[r²SCAN] La6Ru3Ag [P21/m]: zz component of the Ag electric-field-gradient tensor in its principal axis system = -1.53 ×10²¹ V/m², Ag quadrupolar asymmetry parameter η_Q = 0.24
[r²SCAN] epsilon-vanadium oxyphosphate [No. 9]: mean atomic volume = 12 Å3/atom [measured: VO(PO4) (Pnma): volume = 11.87 Å³/atom (diffraction)]
[r²SCAN] Ti3WRh2 [P4/mmm]: average Ti Bader charge = 1.36 e, average W Bader charge = -1.23 e, average Rh Bader charge = -1.42 e
[r²SCAN] Rh3Cu5 [R-3m]: N(E_F) = 0.84 per eV per atom